According to HSE, CuScSnS3 in #36 has a theoretical least direct gap of 2.13 eV, a theoretical band gap with spin-orbit coupling of 1.96 eV and a theoretical least direct gap with spin-orbit coupling of 2.12 eV. According to HSE, CsBiSiO4 in P21/m has a theoretical least direct gap of 4.89 eV, a theoretical band gap with spin-orbit coupling of 4.44 eV and a theoretical least direct gap with spin-orbit coupling of 4.47 eV. According to HSE, BaAsS3 in #14 has a theoretical least direct gap of 3.35 eV and a theoretical band gap with spin-orbit coupling of 3.26 eV. At the GW (G₀W₀@HSE06) level, monoclinic BaBiO3 in #12 shows a theoretical least direct gap of 2.16 eV, a quasiparticle weight at valence top of 0.76, a quasiparticle weight at conduction bottom of 0.78, a theoretical band gap with spin-orbit coupling of 1.01 eV and a theoretical least direct gap with spin-orbit coupling of 2.11 eV. According to HSE, LiSr2CuP2 in #187 has a theoretical least direct gap of 1.49 eV and a theoretical band gap with spin-orbit coupling of 1.32 eV. At the r²SCAN+rVV10 level, Cu2Au2Se7 in #2 shows a theoretical least direct gap of 0.58 eV and a theoretical band gap with spin-orbit coupling of 0.36 eV. According to HSE, Co3TiO8 in #186 has a theoretical least direct gap of 2.57 eV. According to HSE, RbTaN2 in I-42d has a theoretical least direct gap of 3.47 eV, a theoretical band gap with spin-orbit coupling of 3.42 eV and a theoretical least direct gap with spin-orbit coupling of 3.43 eV. As measured, RbTaN2 (Pbca) has a band gap of 2.5 eV (powder, diffuse reflectance). At the HSE level, AuRhF5 in C2/c shows a theoretical least direct gap of 2.15 eV. At the HSE level, Li5NIBr in #44 shows a theoretical least direct gap of 3.55 eV, a theoretical band gap with spin-orbit coupling of 3.38 eV and a theoretical least direct gap with spin-orbit coupling of 3.54 eV. According to HSE, Ag3PtF8 in C222 has a theoretical least direct gap of 0.21 eV. According to HSE, C16H8O3 in #2 has a theoretical least direct gap of 2.76 eV and a theoretical band gap with spin-orbit coupling of 2.75 eV.